Relaxed structures from a DFT study of interstitial W in La2O3 (Ia-3)

They can include metastable forms and reference structures, such as a clean host or a free molecule. Learned potentials proposed many of the starting structures, and made any amorphous part.

A periodic cell (La32O48W, charge +2, net moment 2 μB), relaxed in HSE06:
81
Lattice="0 0 -11.3787 0 11.3787 0 11.3787 0 0" pbc="T T T"
La 0.036 5.684 -11.376
O 7.236 4.234 -10.275
O 4.107 1.484 -10.225
O 1.59 7.151 -10.193
O 4.476 9.786 -9.953
O 9.624 9.841 -9.962
O 10.195 1.6 -9.926
O 1.169 4.107 -9.903
O 7.124 1.217 -9.805
O 4.227 4.563 -9.813
O 7.079 7.446 -9.811
O 1.466 10.281 -9.842
O 9.818 7.11 -9.552
La 5.651 2.858 -8.883
La 0.19 8.57 -8.809
La 3.173 0.031 -8.556
La 8.826 0.186 -8.522
La 8.241 5.502 -8.544
La 2.516 5.656 -8.51
W 8.533 8.533 -8.533
La 5.499 8.496 -8.258
La 0.038 2.828 -8.185
O 7.249 9.956 -7.515
O 1.463 1.124 -7.253
O 9.943 4.47 -7.261
O 9.988 9.62 -7.256
O 4.52 1.581 -7.164
O 4.224 6.785 -7.224
O 6.872 4.087 -7.141
O 7.443 7.225 -7.105
O 1.213 7.279 -7.114
O 4.099 9.914 -6.873
O 9.831 1.454 -6.791
O 1.581 4.203 -6.841
La 5.652 0.004 -5.691
La 2.841 2.497 -5.689
La 0.003 5.685 -5.679
La 5.697 5.656 -5.679
La 0.004 11.369 -5.658
La 8.557 3.165 -5.646
La 2.861 8.185 -5.643
La 8.523 8.8 -5.565
O 7.246 1.452 -4.566
O 4.146 4.226 -4.556
O 9.801 7.118 -4.478
O 1.582 9.906 -4.518
O 6.79 9.828 -4.25
O 4.232 1.128 -4.15
O 1.134 1.545 -4.232
O 10.227 4.109 -4.198
O 4.565 7.241 -4.226
O 7.162 4.518 -4.099
O 1.483 6.842 -4.098
O 9.926 10.2 -4.104
La 5.688 2.839 -3.189
La 0.02 8.516 -3.163
La 8.19 0.02 -2.871
La 2.497 0.003 -2.84
La 3.192 5.685 -2.847
La 8.877 5.666 -2.817
La 0 2.848 -2.5
La 5.668 8.549 -2.526
O 9.905 1.169 -1.588
O 7.141 6.866 -1.584
O 4.207 10.223 -1.591
O 6.839 1.579 -1.49
O 4.555 4.143 -1.456
O 1.457 4.559 -1.538
O 1.123 9.825 -1.463
O 10.276 7.237 -1.438
O 4.107 7.16 -1.169
O 7.265 9.947 -1.21
O 1.542 1.462 -1.132
O 9.821 4.234 -1.121
La 8.544 8.266 -0.124
La 5.685 0.003 -0.009
La 11.371 0.03 -0.009
La 8.509 2.522 -0.041
La 2.849 3.19 0.001
La 5.684 5.697 -0.03
La 2.827 8.881 -0.046

A periodic cell (La32O48W, charge +1, net moment 1 μB), relaxed in HSE06:
81
Lattice="0 0 -11.3787 0 11.3787 0 11.3787 0 0" pbc="T T T"
La 11.356 0.012 -11.373
La 0.014 5.694 -11.357
O 7.232 4.229 -10.279
O 4.1 1.489 -10.225
O 1.596 7.141 -10.206
O 4.482 9.805 -9.953
O 9.661 9.84 -10.004
O 10.207 1.596 -9.926
O 1.167 4.106 -9.9
O 7.114 1.206 -9.806
O 4.228 4.563 -9.811
O 7.063 7.404 -9.841
O 1.458 10.279 -9.835
O 9.841 7.061 -9.661
La 5.662 2.865 -8.881
La 0.123 8.551 -8.814
La 3.17 0.022 -8.553
La 8.253 5.565 -8.552
La 8.814 0.122 -8.515
La 2.518 5.666 -8.513
W 8.534 8.533 -8.533
La 5.565 8.514 -8.253
La 0.026 2.822 -8.186
O 7.226 10.004 -7.405
O 1.46 1.124 -7.255
O 9.954 4.481 -7.26
O 4.522 1.581 -7.167
O 4.23 6.787 -7.232
O 10.005 9.662 -7.226
O 6.86 4.091 -7.141
O 7.406 7.226 -7.062
O 1.206 7.261 -7.113
O 4.092 9.925 -6.861
O 9.836 1.458 -6.787
O 1.588 4.198 -6.842
La 2.843 2.489 -5.687
La 8.553 3.17 -5.666
La 0.008 5.68 -5.68
La 5.711 5.675 -5.694
La 2.866 8.185 -5.662
La 5.675 11.371 -5.709
La 11.373 11.356 -5.676
La 8.515 8.813 -5.565
O 7.255 1.46 -4.564
O 4.141 4.227 -4.557
O 9.806 7.113 -4.481
O 1.583 9.899 -4.522
O 1.133 1.546 -4.228
O 10.225 4.098 -4.199
O 4.565 7.255 -4.228
O 6.788 9.835 -4.229
O 4.228 1.132 -4.141
O 7.167 4.522 -4.106
O 1.49 6.841 -4.1
O 9.926 10.205 -4.092
La 5.687 2.842 -3.199
La 0.023 8.512 -3.17
La 8.186 0.026 -2.866
La 2.489 0.001 -2.843
La 3.2 5.686 -2.846
La 8.881 5.662 -2.822
La 0.002 2.845 -2.489
La 5.665 8.553 -2.518
O 9.9 1.165 -1.582
O 7.141 6.861 -1.596
O 4.198 10.224 -1.588
O 6.842 1.589 -1.489
O 4.556 4.141 -1.461
O 1.46 4.556 -1.548
O 10.279 7.231 -1.459
O 1.124 9.811 -1.46
O 4.105 7.166 -1.166
O 7.261 9.953 -1.207
O 1.548 1.46 -1.131
O 9.812 4.227 -1.124
La 8.552 8.253 -0.123
La 5.68 0.007 -0.008
La 8.514 2.517 -0.022
La 2.845 3.199 -0.001
La 5.694 5.71 -0.013
La 2.823 8.88 -0.026

A periodic cell (La32O48W), relaxed in HSE06:
81
Lattice="0 0 -11.3787 0 11.3787 0 11.3787 0 0" pbc="T T T"
La 5.712 5.709 -11.374
La 11.375 5.712 -11.358
La 11.357 11.374 -11.355
O 7.242 4.218 -10.275
O 4.098 1.491 -10.222
O 1.594 7.132 -10.211
O 4.472 9.816 -9.96
O 9.746 9.838 -10.031
O 10.211 1.594 -9.935
O 1.159 4.106 -9.905
O 7.107 1.216 -9.817
O 4.229 4.556 -9.808
O 7.036 7.32 -9.839
O 1.47 10.274 -9.825
O 9.839 7.035 -9.746
La 5.673 2.867 -8.878
La 0.082 8.525 -8.798
La 3.17 0.02 -8.551
La 8.798 0.082 -8.54
La 8.269 5.606 -8.527
La 2.518 5.666 -8.515
W 8.533 8.533 -8.533
La 5.607 8.54 -8.269
La 0.016 2.819 -8.189
O 1.46 1.131 -7.258
O 7.228 10.031 -7.32
O 4.53 1.581 -7.162
O 9.96 4.471 -7.25
O 4.218 6.791 -7.243
O 10.031 9.746 -7.228
O 6.856 4.093 -7.132
O 1.217 7.25 -7.107
O 7.32 7.227 -7.035
O 4.095 9.933 -6.856
O 9.825 1.47 -6.792
O 1.59 4.196 -6.844
La 2.845 2.489 -5.688
La 8.552 3.169 -5.667
La -0.001 5.689 -5.69
La 5.71 5.691 -5.713
La 2.868 8.189 -5.673
La 5.692 11.353 -5.709
La 11.355 11.357 -5.693
La 8.541 8.797 -5.606
O 7.257 1.459 -4.556
O 4.133 4.227 -4.553
O 9.818 7.106 -4.471
O 1.582 9.904 -4.529
O 1.135 1.554 -4.227
O 10.224 4.097 -4.197
O 4.557 7.258 -4.23
O 6.793 9.824 -4.218
O 4.228 1.135 -4.133
O 7.162 4.529 -4.106
O 1.492 6.844 -4.098
O 9.935 10.21 -4.094
La 5.688 2.845 -3.199
La 0.021 8.515 -3.169
La 8.189 0.014 -2.868
La 2.489 0 -2.846
La 3.2 5.687 -2.843
La 8.878 5.672 -2.82
La 0 2.842 -2.489
La 5.667 8.551 -2.52
O 9.905 1.158 -1.582
O 1.461 4.552 -1.554
O 7.132 6.855 -1.594
O 4.197 10.222 -1.59
O 6.844 1.59 -1.491
O 4.553 4.134 -1.46
O 10.273 7.241 -1.47
O 1.132 9.808 -1.459
O 4.107 7.162 -1.159
O 7.249 9.959 -1.217
O 1.555 1.46 -1.135
O 9.809 4.229 -1.131
La 8.526 8.269 -0.081
La 8.515 2.518 -0.021
La 2.843 3.199 0.001
La 2.821 8.877 -0.015
La 5.689 11.377 0.001

A periodic cell (La32O48W, charge +4), relaxed in HSE06:
81
Lattice="0 0 -11.3787 0 11.3787 0 11.3787 0 0" pbc="T T T"
La 2.86 3.169 -11.375
O 7.227 4.24 -10.295
O 4.124 1.474 -10.223
O 1.535 7.184 -10.163
O 4.44 9.753 -9.973
O 10.2 1.608 -9.947
O 1.177 4.103 -9.911
O 9.577 9.804 -9.901
O 1.477 10.329 -9.862
O 7.137 1.255 -9.806
O 4.221 4.574 -9.82
O 7.148 7.496 -9.778
O 9.786 7.201 -9.006
La 5.628 2.856 -8.886
La 0.322 8.658 -8.738
La 3.187 0.041 -8.556
La 8.867 0.299 -8.557
La 8.2 5.388 -8.511
La 2.5 5.645 -8.51
W 8.533 8.533 -8.533
La 5.365 8.407 -8.329
La 0.061 2.832 -8.18
O 7.28 9.865 -8.066
O 9.93 4.433 -7.261
O 9.917 9.568 -7.289
O 1.467 1.113 -7.246
O 4.512 1.583 -7.156
O 4.21 6.736 -7.205
O 7.491 7.263 -7.167
O 6.868 4.079 -7.119
O 1.248 7.313 -7.093
O 4.154 9.882 -6.903
O 9.841 1.446 -6.772
O 1.564 4.213 -6.843
La 2.829 2.518 -5.692
La 11.372 5.692 -5.688
La 0.029 0.015 -5.624
La 5.582 0.051 -5.63
La 8.566 3.155 -5.615
La 5.672 5.63 -5.639
La 2.871 8.184 -5.607
La 8.564 8.743 -5.496
O 7.228 1.447 -4.569
O 4.144 4.222 -4.547
O 9.793 7.116 -4.45
O 1.592 9.907 -4.51
O 6.804 9.805 -4.319
O 1.135 1.552 -4.236
O 10.232 4.127 -4.198
O 4.566 7.226 -4.215
O 4.221 1.135 -4.145
O 7.167 4.512 -4.069
O 1.472 6.839 -4.09
O 9.927 10.17 -4.111
La 5.691 2.84 -3.168
La 0.035 8.516 -3.145
La 8.193 0.032 -2.895
La 3.187 5.683 -2.853
La 2.501 0.005 -2.834
La 8.874 5.656 -2.793
La 11.376 2.846 -2.519
La 5.654 8.549 -2.543
O 9.9 1.175 -1.619
O 7.14 6.895 -1.577
O 4.217 10.226 -1.598
O 6.836 1.561 -1.49
O 4.553 4.135 -1.452
O 1.468 4.552 -1.543
O 1.122 9.839 -1.472
O 10.263 7.26 -1.368
O 4.096 7.159 -1.177
O 7.275 9.95 -1.238
O 1.545 1.466 -1.141
O 9.84 4.241 -1.12
La 8.503 8.322 -0.191
La 8.502 2.532 -0.073
La 0.106 5.636 -0.057
La 5.66 5.673 -0.063
La 2.817 8.883 -0.081
La 0.016 0.057 -0.049
La 5.695 11.373 -0.001

A periodic cell (La32O48W, charge +6), relaxed in DD-RSH-CAM:
81
Lattice="0 0 -11.3787 0 11.3787 0 11.3787 0 0" pbc="T T T"
La 2.855 3.166 -11.377
O 7.248 4.277 -10.293
O 4.119 1.478 -10.223
O 1.561 7.144 -10.152
O 4.404 9.786 -9.955
O 10.152 1.559 -9.922
O 1.183 4.079 -9.911
O 7.112 1.283 -9.787
O 4.23 4.56 -9.85
O 9.228 9.74 -9.826
O 1.41 10.293 -9.819
O 7.241 7.838 -9.74
O 9.741 7.24 -9.227
La 5.612 2.88 -8.881
La 0.372 8.534 -8.756
La 3.15 0.08 -8.555
La 8.756 0.371 -8.532
La 8.311 5.316 -8.535
La 2.538 5.607 -8.512
W 8.534 8.532 -8.533
La 5.317 8.532 -8.311
La 0.076 2.808 -8.186
O 7.327 9.825 -7.838
O 9.955 4.403 -7.28
O 9.827 9.228 -7.327
O 1.458 1.127 -7.217
O 4.505 1.608 -7.156
O 4.279 6.774 -7.249
O 7.84 7.325 -7.24
O 6.915 4.128 -7.144
O 1.285 7.28 -7.112
O 4.128 9.921 -6.916
O 9.819 1.409 -6.774
O 1.569 4.209 -6.844
La 2.833 2.521 -5.69
La 0.008 5.681 -5.681
La 0.071 0.068 -5.573
La 5.575 0.071 -5.62
La 8.555 3.149 -5.608
La 5.619 5.574 -5.617
La 2.881 8.184 -5.611
La 8.532 8.756 -5.316
O 7.217 1.458 -4.561
O 4.136 4.223 -4.544
O 1.61 9.911 -4.505
O 9.786 7.111 -4.403
O 6.774 9.818 -4.278
O 1.145 1.552 -4.224
O 10.224 4.118 -4.21
O 4.561 7.218 -4.23
O 4.224 1.144 -4.135
O 7.156 4.505 -4.08
O 1.478 6.843 -4.118
O 9.921 10.151 -4.128
La 5.69 2.832 -3.167
La 0.08 8.512 -3.151
La 8.185 0.077 -2.88
La 3.168 5.689 -2.856
La 8.881 5.611 -2.808
La 2.521 11.377 -2.833
La 11.377 2.854 -2.521
La 5.608 8.554 -2.537
O 9.911 1.182 -1.609
O 1.464 4.543 -1.553
O 7.145 6.915 -1.56
O 4.209 10.223 -1.57
O 6.843 1.569 -1.478
O 4.543 4.135 -1.464
O 1.127 9.848 -1.458
O 10.293 7.248 -1.41
O 7.281 9.955 -1.285
O 4.079 7.155 -1.183
O 1.553 1.464 -1.144
O 9.85 4.229 -1.127
La 8.534 8.31 -0.37
La 0.07 0.114 -0.072
La 8.513 2.538 -0.08
La 0.114 5.616 -0.068
La 5.617 5.619 -0.114
La 2.809 8.881 -0.077
La 5.68 0.006 -0.008

A periodic cell (La32O48W, charge +5, net moment 1 μB), relaxed in DD-RSH-CAM:
81
Lattice="0 0 -11.3787 0 11.3787 0 11.3787 0 0" pbc="T T T"
La 2.861 3.169 -11.373
O 7.236 4.263 -10.292
O 4.124 1.474 -10.223
O 1.544 7.16 -10.158
O 4.42 9.771 -9.96
O 10.179 1.584 -9.938
O 1.183 4.089 -9.913
O 9.382 9.768 -9.866
O 7.129 1.268 -9.795
O 4.226 4.563 -9.837
O 7.198 7.686 -9.766
O 1.438 10.31 -9.835
O 9.76 7.22 -9.115
La 5.623 2.865 -8.887
La 0.339 8.589 -8.747
La 3.171 0.059 -8.553
La 8.817 0.326 -8.552
La 8.25 5.361 -8.514
La 2.518 5.627 -8.513
W 8.534 8.533 -8.533
La 5.349 8.477 -8.32
La 0.065 2.822 -8.18
O 7.307 9.846 -7.952
O 9.938 4.419 -7.271
O 9.869 9.379 -7.301
O 1.463 1.124 -7.229
O 4.506 1.598 -7.154
O 4.25 6.755 -7.232
O 7.685 7.298 -7.2
O 6.888 4.103 -7.13
O 1.269 7.294 -7.107
O 4.145 9.906 -6.908
O 9.831 1.424 -6.774
O 1.564 4.213 -6.844
La 2.829 2.518 -5.694
La 11.377 5.688 -5.685
La 0.055 0.048 -5.596
La 5.575 0.064 -5.621
La 8.557 3.153 -5.615
La 5.639 5.593 -5.627
La 2.876 8.182 -5.617
La 8.554 8.755 -5.39
O 7.222 1.453 -4.559
O 4.141 4.222 -4.545
O 1.605 9.91 -4.505
O 9.793 7.116 -4.418
O 6.791 9.813 -4.297
O 1.14 1.549 -4.229
O 10.226 4.122 -4.207
O 4.559 7.221 -4.225
O 4.22 1.141 -4.14
O 7.16 4.505 -4.074
O 1.477 6.843 -4.108
O 9.929 10.161 -4.117
La 5.692 2.835 -3.17
La 0.063 8.514 -3.149
La 8.187 0.055 -2.884
La 3.178 5.688 -2.856
La 2.511 -0.001 -2.83
La 8.88 5.631 -2.804
La 11.374 2.852 -2.519
La 5.626 8.551 -2.54
O 9.907 1.182 -1.614
O 7.138 6.904 -1.571
O 4.213 10.223 -1.58
O 6.841 1.566 -1.482
O 4.549 4.138 -1.459
O 1.468 4.545 -1.548
O 1.129 9.845 -1.464
O 10.276 7.252 -1.392
O 7.274 9.949 -1.269
O 4.083 7.157 -1.182
O 1.547 1.466 -1.142
O 9.846 4.234 -1.128
La 8.514 8.311 -0.298
La 0.05 0.093 -0.061
La 8.509 2.534 -0.073
La 0.113 5.624 -0.068
La 5.633 5.638 -0.092
La 2.811 8.884 -0.071
La 5.689 0 -0.003

A periodic cell (La32O48W, charge +4, net moment 2 μB), relaxed in DD-RSH-CAM:
81
Lattice="0 0 -11.3787 0 11.3787 0 11.3787 0 0" pbc="T T T"
La 2.857 3.176 -11.374
La 5.691 11.376 -11.374
O 7.234 4.263 -10.291
O 4.119 1.476 -10.224
O 1.572 7.144 -10.176
O 10.181 1.577 -9.928
O 1.184 4.087 -9.908
O 4.434 9.786 -9.944
O 9.371 9.792 -9.909
O 7.129 1.254 -9.79
O 4.229 4.558 -9.837
O 7.162 7.69 -9.8
O 1.426 10.293 -9.834
O 9.793 7.165 -9.322
La 5.638 2.868 -8.884
La 0.266 8.551 -8.783
La 3.163 0.051 -8.552
La 8.799 0.263 -8.528
La 8.269 5.424 -8.539
La 2.526 5.636 -8.515
W 8.534 8.533 -8.533
La 5.422 8.515 -8.284
La 0.05 2.819 -8.183
O 7.274 9.9 -7.745
O 9.938 4.433 -7.276
O 9.905 9.375 -7.267
O 1.46 1.129 -7.23
O 4.504 1.6 -7.159
O 4.262 6.772 -7.233
O 7.697 7.274 -7.157
O 6.886 4.11 -7.139
O 1.255 7.279 -7.123
O 4.116 9.921 -6.89
O 9.833 1.424 -6.776
O 1.569 4.211 -6.843
La 5.6 0.048 -5.651
La 2.831 2.511 -5.692
La 11.376 5.691 -5.692
La 0.046 0.035 -5.605
La 8.553 3.159 -5.635
La 5.653 5.604 -5.64
La 2.871 8.183 -5.637
La 8.531 8.784 -5.42
O 7.228 1.458 -4.559
O 4.145 4.226 -4.55
O 1.601 9.907 -4.504
O 9.792 7.124 -4.43
O 6.779 9.831 -4.271
O 1.138 1.542 -4.227
O 10.225 4.117 -4.211
O 4.557 7.228 -4.229
O 4.227 1.138 -4.146
O 7.16 4.504 -4.085
O 1.477 6.841 -4.116
O 9.928 10.176 -4.108
La 5.692 2.833 -3.176
La 0.055 8.513 -3.156
La 8.184 0.051 -2.872
La 3.178 5.691 -2.855
La 8.883 5.636 -2.816
La 2.511 11.375 -2.832
La 11.375 2.854 -2.512
La 5.633 8.552 -2.532
O 9.907 1.183 -1.603
O 7.139 6.89 -1.58
O 4.212 10.224 -1.572
O 6.842 1.57 -1.478
O 4.55 4.145 -1.461
O 1.462 4.549 -1.542
O 1.131 9.838 -1.459
O 10.288 7.235 -1.417
O 7.274 9.942 -1.257
O 4.087 7.159 -1.184
O 1.543 1.462 -1.139
O 9.839 4.229 -1.129
La 8.536 8.282 -0.268
La 8.513 2.528 -0.053
La 5.642 5.652 -0.084
La 2.817 8.883 -0.051
La 0.036 0.083 -0.047
La 0.089 5.639 -0.037

A periodic cell (La32O48W, charge +3, net moment 3 μB), relaxed in DD-RSH-CAM:
81
Lattice="0 0 -11.3787 0 11.3787 0 11.3787 0 0" pbc="T T T"
La 2.849 3.185 -11.375
La 5.69 11.375 -11.376
O 7.23 4.244 -10.277
O 4.112 1.478 -10.223
O 1.58 7.144 -10.191
O 10.191 1.579 -9.923
O 1.177 4.1 -9.905
O 4.459 9.789 -9.943
O 9.521 9.804 -9.932
O 7.124 1.228 -9.791
O 4.226 4.558 -9.827
O 7.135 7.545 -9.804
O 1.444 10.277 -9.836
O 9.805 7.134 -9.52
La 5.644 2.863 -8.885
La 0.214 8.549 -8.81
La 3.168 0.037 -8.554
La 8.256 5.474 -8.551
La 8.811 0.214 -8.516
La 2.52 5.649 -8.513
W 8.534 8.533 -8.533
La 5.475 8.517 -8.256
La 0.044 2.824 -8.182
O 7.262 9.932 -7.546
O 9.943 4.459 -7.276
O 9.932 9.521 -7.263
O 1.463 1.129 -7.24
O 4.512 1.587 -7.162
O 4.245 6.789 -7.231
O 6.877 4.108 -7.144
O 1.229 7.276 -7.124
O 7.547 7.262 -7.134
O 4.108 9.921 -6.876
O 9.837 1.442 -6.789
O 1.576 4.209 -6.844
La 5.632 0.029 -5.671
La 2.839 2.502 -5.692
La 8.555 3.166 -5.651
La 5.67 5.632 -5.659
La 11.377 5.691 -5.69
La 0.03 0.017 -5.632
La 2.863 8.18 -5.643
La 8.518 8.81 -5.475
O 7.24 1.462 -4.559
O 4.148 4.229 -4.551
O 9.79 7.122 -4.459
O 1.588 9.904 -4.511
O 1.137 1.54 -4.23
O 10.223 4.111 -4.21
O 4.56 7.24 -4.225
O 6.79 9.836 -4.245
O 4.231 1.136 -4.147
O 7.162 4.511 -4.101
O 1.478 6.843 -4.111
O 9.922 10.19 -4.109
La 5.693 2.837 -3.185
La 0.037 8.512 -3.169
La 8.182 0.045 -2.863
La 3.186 5.691 -2.851
La 8.886 5.642 -2.825
La 2.502 11.375 -2.838
La 11.374 2.85 -2.503
La 5.652 8.554 -2.519
O 9.905 1.176 -1.587
O 7.145 6.876 -1.58
O 4.21 10.222 -1.577
O 6.844 1.576 -1.478
O 4.551 4.147 -1.458
O 1.458 4.551 -1.541
O 1.129 9.825 -1.463
O 10.277 7.229 -1.443
O 4.1 7.161 -1.177
O 7.277 9.943 -1.229
O 1.54 1.458 -1.137
O 9.827 4.225 -1.129
La 8.55 8.256 -0.213
La 5.659 5.671 -0.057
La 0.018 0.055 -0.029
La 8.513 2.52 -0.037
La 0.056 5.658 -0.017
La 2.826 8.886 -0.045

A periodic cell (La32O48W, charge +2, net moment 2 μB), relaxed in DD-RSH-CAM:
81
Lattice="0 0 -11.3787 0 11.3787 0 11.3787 0 0" pbc="T T T"
La 2.847 3.193 -11.374
O 7.231 4.233 -10.271
O 4.109 1.479 -10.223
O 1.581 7.149 -10.197
O 9.626 9.837 -9.961
O 10.2 1.594 -9.927
O 1.172 4.108 -9.901
O 4.473 9.788 -9.949
O 7.127 1.219 -9.805
O 4.223 4.554 -9.815
O 7.08 7.444 -9.806
O 1.465 10.276 -9.845
O 9.814 7.113 -9.549
La 5.651 2.855 -8.887
La 0.187 8.569 -8.813
La 3.176 0.028 -8.554
La 8.833 0.183 -8.525
La 8.234 5.504 -8.542
La 2.512 5.659 -8.513
W 8.534 8.533 -8.533
La 5.501 8.497 -8.253
La 0.038 2.832 -8.179
O 7.253 9.953 -7.518
O 1.465 1.133 -7.252
O 9.94 4.468 -7.262
O 9.987 9.622 -7.261
O 4.516 1.579 -7.165
O 4.223 6.79 -7.222
O 6.867 4.093 -7.139
O 7.441 7.228 -7.106
O 1.216 7.278 -7.117
O 4.107 9.917 -6.87
O 9.836 1.454 -6.795
O 1.58 4.208 -6.844
La 5.649 0.012 -5.679
La 2.841 2.494 -5.692
La 8.555 3.171 -5.651
La 5.687 5.652 -5.673
La 11.376 5.688 -5.683
La 0.011 11.375 -5.653
La 2.858 8.18 -5.643
La 8.527 8.806 -5.571
O 7.248 1.458 -4.559
O 4.145 4.228 -4.55
O 9.799 7.121 -4.476
O 1.581 9.903 -4.516
O 6.794 9.83 -4.251
O 1.137 1.544 -4.232
O 10.224 4.11 -4.202
O 4.558 7.242 -4.223
O 4.232 1.133 -4.15
O 7.165 4.516 -4.101
O 1.478 6.845 -4.102
O 9.928 10.203 -4.109
La 5.694 2.839 -3.192
La 0.017 8.518 -3.168
La 8.184 0.02 -2.871
La 3.195 5.692 -2.845
La 8.883 5.666 -2.817
La 2.493 11.374 -2.844
La 11.373 2.848 -2.496
La 5.671 8.548 -2.519
O 9.902 1.171 -1.587
O 7.139 6.863 -1.579
O 4.209 10.221 -1.586
O 6.843 1.577 -1.486
O 4.55 4.143 -1.456
O 1.457 4.554 -1.538
O 1.131 9.824 -1.465
O 10.273 7.235 -1.437
O 4.107 7.163 -1.172
O 7.268 9.945 -1.212
O 1.543 1.459 -1.138
O 9.82 4.229 -1.129
La 8.541 8.26 -0.117
La 0.001 0.035 -0.016
La 8.512 2.516 -0.037
La 0.039 5.675 -0.009
La 5.678 5.691 -0.035
La 2.831 8.885 -0.045
La 5.691 11.377 -0.006

A periodic cell (La32O48W, charge +1, net moment 1 μB), relaxed in DD-RSH-CAM:
81
Lattice="0 0 -11.3787 0 11.3787 0 11.3787 0 0" pbc="T T T"
La 11.366 0.017 -11.372
La 2.844 3.199 -11.376
La 0.018 5.694 -11.366
O 7.23 4.227 -10.274
O 4.104 1.485 -10.224
O 1.594 7.139 -10.208
O 9.664 9.835 -10.004
O 10.208 1.593 -9.928
O 1.168 4.109 -9.901
O 4.478 9.805 -9.95
O 7.117 1.21 -9.806
O 4.224 4.557 -9.815
O 7.062 7.402 -9.836
O 1.461 10.273 -9.836
O 9.836 7.061 -9.664
La 5.659 2.863 -8.886
La 0.118 8.547 -8.821
La 3.176 0.022 -8.553
La 8.821 0.117 -8.518
La 8.246 5.57 -8.548
La 2.513 5.665 -8.514
W 8.534 8.533 -8.533
La 0.029 2.824 -8.181
La 5.57 8.519 -8.246
O 7.231 10.004 -7.403
O 1.464 1.13 -7.251
O 9.95 4.477 -7.261
O 4.52 1.579 -7.165
O 4.228 6.793 -7.23
O 10.005 9.664 -7.231
O 6.859 4.094 -7.139
O 7.403 7.231 -7.062
O 1.21 7.261 -7.117
O 4.095 9.927 -6.859
O 9.837 1.46 -6.793
O 1.585 4.202 -6.843
La 2.844 2.488 -5.691
La 8.553 3.175 -5.665
La 0.004 5.684 -5.685
La 5.701 5.67 -5.694
La 2.863 8.18 -5.659
La 5.67 11.372 -5.701
La 11.372 11.365 -5.671
La 8.519 8.82 -5.571
O 7.252 1.463 -4.557
O 4.143 4.229 -4.551
O 9.806 7.117 -4.478
O 1.58 9.901 -4.52
O 1.138 1.544 -4.23
O 10.224 4.103 -4.203
O 4.558 7.251 -4.224
O 6.794 9.837 -4.228
O 4.23 1.137 -4.143
O 7.165 4.52 -4.109
O 1.486 6.842 -4.103
O 9.928 10.207 -4.095
La 5.691 2.843 -3.2
La 0.023 8.514 -3.175
La 8.181 0.028 -2.863
La 3.2 5.691 -2.844
La 8.886 5.66 -2.825
La 2.489 11.375 -2.844
La 11.376 2.844 -2.489
La 5.666 8.552 -2.513
O 9.902 1.167 -1.579
O 7.139 6.859 -1.593
O 4.203 10.223 -1.584
O 6.843 1.584 -1.486
O 4.551 4.143 -1.459
O 1.458 4.55 -1.545
O 10.273 7.229 -1.461
O 1.131 9.814 -1.464
O 4.109 7.165 -1.168
O 7.261 9.949 -1.21
O 1.545 1.458 -1.137
O 9.816 4.224 -1.131
La 8.548 8.246 -0.117
La 5.685 0.003 -0.003
La 8.514 2.512 -0.023
La 5.694 5.7 -0.017
La 2.825 8.886 -0.029

A periodic cell (La32O48W), relaxed in DD-RSH-CAM:
81
Lattice="0 0 -11.3787 0 11.3787 0 11.3787 0 0" pbc="T T T"
La 2.841 3.2 -11.375
La 5.712 5.703 -11.377
La 11.377 5.711 -11.363
La 5.693 11.372 -11.374
La 11.363 11.376 -11.355
O 7.24 4.216 -10.271
O 4.102 1.488 -10.22
O 1.591 7.131 -10.209
O 4.467 9.816 -9.957
O 9.75 9.835 -10.031
O 10.21 1.589 -9.935
O 1.161 4.107 -9.904
O 7.109 1.22 -9.817
O 4.226 4.551 -9.812
O 7.036 7.316 -9.836
O 1.471 10.271 -9.826
O 9.836 7.035 -9.75
La 5.67 2.869 -8.883
La 0.078 8.523 -8.803
La 3.173 0.021 -8.552
La 8.803 0.078 -8.543
La 8.264 5.61 -8.524
La 2.515 5.665 -8.515
W 8.534 8.533 -8.533
La 5.611 8.543 -8.264
La 0.018 2.818 -8.183
O 1.463 1.136 -7.255
O 9.958 4.467 -7.25
O 7.231 10.031 -7.317
O 4.527 1.579 -7.163
O 4.217 6.795 -7.241
O 10.032 9.75 -7.231
O 6.857 4.098 -7.131
O 1.222 7.25 -7.109
O 7.317 7.23 -7.035
O 4.098 9.934 -6.857
O 9.827 1.471 -6.795
O 1.586 4.199 -6.847
La 2.847 2.487 -5.692
La 8.552 3.173 -5.667
La 5.704 5.69 -5.712
La 11.373 5.693 -5.693
La 2.869 8.183 -5.67
La 5.691 11.354 -5.703
La 11.355 11.362 -5.69
La 8.544 8.803 -5.611
O 7.256 1.463 -4.552
O 4.135 4.228 -4.547
O 9.816 7.108 -4.467
O 1.582 9.903 -4.527
O 1.142 1.553 -4.229
O 10.22 4.101 -4.2
O 4.552 7.255 -4.225
O 6.796 9.825 -4.217
O 4.229 1.141 -4.135
O 7.164 4.527 -4.108
O 1.489 6.847 -4.102
O 9.936 10.209 -4.098
La 5.693 2.846 -3.201
La 0.022 8.515 -3.174
La 8.183 0.017 -2.87
La 3.201 5.69 -2.841
La 8.884 5.67 -2.818
La 2.487 11.376 -2.847
La 11.375 2.84 -2.488
La 5.667 8.552 -2.514
O 9.903 1.16 -1.581
O 1.459 4.546 -1.553
O 7.132 6.857 -1.591
O 4.199 10.219 -1.586
O 6.847 1.586 -1.488
O 4.547 4.134 -1.459
O 10.271 7.24 -1.471
O 1.137 9.81 -1.463
O 4.107 7.163 -1.161
O 7.251 9.958 -1.221
O 1.553 1.459 -1.141
O 9.812 4.224 -1.136
La 8.524 8.263 -0.077
La 8.516 2.514 -0.021
La 2.819 8.883 -0.017
